Calculated properties

Calculations on U3B16 (space group Amm2) with GGA-PBE yield a largest atomic moment of 1.38 μB, a magnetisation of 0.25 T, a size of the spin polarisation at Fermi level of 38 % and a lead of parallel spins over the best other order of 13 meV per magnetic atom. Calculations on monoclinic scandium chloride (Sc3Cl4) (space group P21/m) with r2SCAN meta-GGA (remark: the magnetic order is undecided) yield a largest atomic moment of 0.27 μB, a magnetisation of 0.07 T and a lead of parallel spins over the best other order of 0.0 meV per magnetic atom. Calculations on Fe2Al3Si (space group Fd-3m) with r2SCAN meta-GGA yield a largest atomic moment of 1.27 μB, a magnetisation of 0.00 T, a size of the spin polarisation at Fermi level of 0.0 % and a lead of parallel spins over the best other order of -39 meV per magnetic atom. With r2SCAN+U, we obtain for rhombohedral lithium cobalt oxide (Li3Co5O8) (space group R-3m) (remark: the magnetic order is undecided) a largest atomic moment of 2.55 μB and a magnetisation of 0.00 T. Calculations on cubic barium molybdenum rhenium oxide (Ba2MoReO6) (space group Fm-3m) with r2SCAN+U yield a largest atomic moment of 1.56 μB, a magnetisation of 0.09 T and a size of the spin polarisation at Fermi level of 100 %. Calculations on rhombohedral rubidium manganese chromium chloride (RbMnCrCl6) (space group R3) with GGA-PBE yield a largest atomic moment of 4.22 μB, a magnetisation of 0.40 T and a lead of parallel spins over the best other order of 27 meV per magnetic atom. Calculations on trigonal manganese technetium bromide (MnTcBr6) (space group P-31m) with r2SCAN+U+rVV10 (remark: the magnetic order is undecided) yield a largest atomic moment of 4.48 μB, a magnetisation of 0.00 T and a lead of parallel spins over the best other order of -67.8 meV per magnetic atom. With r2SCAN+U, we obtain for MnRuOCl4 (space group C2/m) a largest atomic moment of 4.39 μB, a magnetisation of 0.00 T and a lead of parallel spins over the best other order of -31 meV per magnetic atom. With r2SCAN+rVV10, we obtain for CsCrCu3As2 (space group Pnma) a largest atomic moment of 3.19 μB, a magnetisation of 0.00 T, a size of the spin polarisation at Fermi level of 0.0 % and a lead of parallel spins over the best other order of -106 meV per magnetic atom. Calculations on monoclinic lithium manganese oxide (Li2Mn2O5) (space group C2/m) with r2SCAN+U (remark: the magnetic order is undecided) yield a largest atomic moment of 2.60 μB, a magnetisation of 0.83 T and a lead of parallel spins over the best other order of 0.0 meV per magnetic atom. With r2SCAN+U, we obtain for orthorhombic dilithium manganese silicate (space group Pmn21) a largest atomic moment of 4.08 μB, a magnetisation of 0.00 T and a lead of parallel spins over the best other order of -5 meV per magnetic atom. With r2SCAN meta-GGA, we obtain for orthorhombic lithium iron oxide (Li3FeO4) (space group Cmmm) a largest atomic moment of 2.11 μB, a magnetisation of 0.00 T and a lead of parallel spins over the best other order of -4 meV per magnetic atom. With r2SCAN meta-GGA, we obtain for rhombohedral Eu-Au compound Eu3Au2 (space group R-3) a largest atomic moment of 6.92 μB, a magnetisation of 1.74 T, a size of the spin polarisation at Fermi level of 63 % and a lead of parallel spins over the best other order of 12 meV per magnetic atom. Calculations on rhombohedral Fe2GeMnO6 (space group R3) with r2SCAN+U yield a largest atomic moment of 4.01 μB and a lead of parallel spins over the best other order of -130 meV per magnetic atom. Calculations on CsCo2S4 (space group I4/m) with r2SCAN meta-GGA yield a largest atomic moment of 2.00 μB, a magnetisation of 0.00 T, a size of the spin polarisation at Fermi level of 0.0 % and a lead of parallel spins over the best other order of -79.5 meV per magnetic atom. With r2SCAN meta-GGA, we obtain for cubic iron zinc indium hydride (Fe6ZnInH2) (space group Fm-3m) a largest atomic moment of 2.44 μB, a magnetisation of 1.63 T, a size of the spin polarisation at Fermi level of 12 % and a lead of parallel spins over the best other order of 155 meV per magnetic atom. With r2SCAN+rVV10, we obtain for tetragonal Cm2Ti2O5S2 (space group I4/mmm) a largest atomic moment of 6.50 μB, a magnetisation of 0.00 T and a lead of parallel spins over the best other order of -14 meV per magnetic atom. With r2SCAN+U, we obtain for monoclinic manganese(III) oxide hydroxide (space group P21) a largest atomic moment of 3.40 μB, a magnetisation of 1.39 T and a lead of parallel spins over the best other order of 8.3 meV per magnetic atom. With HSE06 hybrid DFT, we obtain for inverse trirutile Cr2O6W (space group P42/mnm) a largest atomic moment of 2.43 μB, a magnetisation of 0.00 T and a lead of parallel spins over the best other order of -15 meV per magnetic atom. As measured, Cr2O6W (P42/mnm) has an ordered moment of 2.14 μB (for Cr, 4.2 K). Calculations on trigonal rhodium titanium telluride (RhTi2Te4) (space group P-3m1) with r2SCAN+D4 yield a largest atomic moment of 0.23 μB, a magnetisation of 0.04 T, a size of the spin polarisation at Fermi level of 0.0 % and a lead of parallel spins over the best other order of 1 meV per magnetic atom. Calculations on rhombohedral cerium nickel chloride (CeNiCl6) (space group R-3) with r2SCAN+U (remark: the magnetic order is undecided) yield a largest atomic moment of 1.69 μB, a magnetisation of 0.12 T and a lead of parallel spins over the best other order of 0.0 meV per magnetic atom. Calculations on tetragonal lithium iron sulfide (Li3Fe5S8) (space group I-4) with r2SCAN+rVV10 (remark: the magnetic order is undecided) yield a largest atomic moment of 3.43 μB, a magnetisation of 0.11 T and a lead of parallel spins over the best other order of -332 meV per magnetic atom. With r2SCAN+U, we obtain for rhombohedral strontium iron oxide (Sr9FeO10) (space group R-3m) (remark: the magnetic order is undecided) a largest atomic moment of 3.61 μB, a magnetisation of 0.14 T and a lead of parallel spins over the best other order of 0.0 meV per magnetic atom. Calculations on KMn(SO4)2 (space group C2/m) with r2SCAN+U yield a largest atomic moment of 3.45 μB, a magnetisation of 0.00 T and a lead of parallel spins over the best other order of -4 meV per magnetic atom. With r2SCAN+rVV10, we obtain for Pm2S (space group P-3m1) (remark: 4f moments left out) a largest atomic moment of 0.20 μB, a magnetisation of 0.00 T, a size of the spin polarisation at Fermi level of 0.0 % and a lead of parallel spins over the best other order of -19 meV per magnetic atom. Calculations on BaFeO3 (space group P63/mmc) with r2SCAN+U yield a largest atomic moment of 3.46 μB, a magnetisation of 0.00 T, a size of the spin polarisation at Fermi level of 0.0 % and a lead of parallel spins over the best other order of -11 meV per magnetic atom. Experiment gives BaFeO3 (cubic perovskite, Pm-3m) a saturation moment per atom of 0.7 μB (powder, in a saturating field, magnetisation). Calculations on monoclinic manganese iron vanadium oxide (MnFe2V3O12) (space group Cc) with r2SCAN+U yield a largest atomic moment of 3.94 μB, a magnetisation of 0.00 T and a lead of parallel spins over the best other order of -71.5 meV per magnetic atom. Calculations on tetragonal barium gadolinium copper oxide (Ba2GdCu3O6) (space group P4/mmm) with r2SCAN meta-GGA yield a largest atomic moment of 6.89 μB, a magnetisation of 0.00 T and a lead of parallel spins over the best other order of -126 meV per magnetic atom. Calculations on orthorhombic manganese vanadium oxide (Mn2VO6) (space group Pbcn) with r2SCAN+U yield a largest atomic moment of 3.03 μB, a magnetisation of 0.95 T, a size of the spin polarisation at Fermi level of 100 % and a lead of parallel spins over the best other order of 24 meV per magnetic atom. With r2SCAN+U, we obtain for orthorhombic potassium monoferrite (space group Ima2) a largest atomic moment of 3.66 μB, a magnetisation of 0.00 T and a lead of parallel spins over the best other order of -331 meV per magnetic atom. Experiment gives KFeO2 (Pbca) an ordered moment of 3.91 μB (for Fe). With GGA-PBE, we obtain for orthorhombic lanthanum uranium telluride (LaU2Te6) (space group Immm) a largest atomic moment of 2.33 μB, a magnetisation of 0.00 T and a size of the spin polarisation at Fermi level of 0.0 %. Calculations on rhombohedral sodium osmium oxide (Na3Os4O12) (space group R-3m) with r2SCAN meta-GGA yield a largest atomic moment of 1.08 μB, a magnetisation of 0.00 T, a size of the spin polarisation at Fermi level of 0.0 % and a lead of parallel spins over the best other order of -95 meV per magnetic atom.